Crystal & Symmetry & System & expt. & Functional & Result \\
\hline
triclinic C17H10FN3O2 & P-1 & at 3 gigapascals & - & DD-r²SCANH & computed minimum direct band gap 3.876 eV \\
Ba2LaTaO6 & R-3 & - & - & HSE06 & computed minimum direct band gap 5.268 eV \\
triclinic C40H60N2O6 & P-1 & at 2 gigapascals & C40H60N2O6 (P-1): optical gap = 1.91 eV (film, optical absorption) & HSE06+D3(BJ) & computed minimum direct band gap 1.673 eV \\
orthorhombic diindium tritelluride & Cmc21 & (001) biaxial strain, ε∥ = +1%, ε⊥ = 0 & unstrained In2Te3 (F-43m): smallest direct gap = 1.14 eV (298 K) & HSE12 & computed minimum direct band gap 1.217 eV \\
triclinic C4H8N3O4As & P1 & at 1 gigapascals & - & HSE06+D3(BJ) & computed minimum direct band gap 4.576 eV \\
orthorhombic sodium bisulfide & Pmc21 & - & - & GW (G0W0@r²SCAN) & computed minimum direct band gap 5.823 eV \\
SrMgYTaO6 & F-43m & - & - & AM05 & computed minimum direct band gap 3.145 eV \\
rhombohedral Rb2GeSe2O8 & R-3m & - & - & revTPSS & computed minimum direct band gap 3.614 eV \\
tetragonal CaSi4O4 & I41/amd & - & - & HSE06 & computed minimum direct band gap 1.617 eV \\
monoclinic Ge4SeTe3 & Cm & sheared by +1.8% between the [010] and [001] axes & - & HSE06 & computed minimum direct band gap 0.661 eV; strain energy 1.391 meV atom⁻¹; τ_shear 0.904 GPa \\
tetragonal antimony(III) oxychloride & P4/nmm & cell parameters taken from GdOCl & - & r2SCAN & computed minimum direct band gap 2.005 eV \\
Na2LiRhH6 & P-3m1 & - & - & PBEsol+SOC & computed minimum direct band gap 2.936 eV \\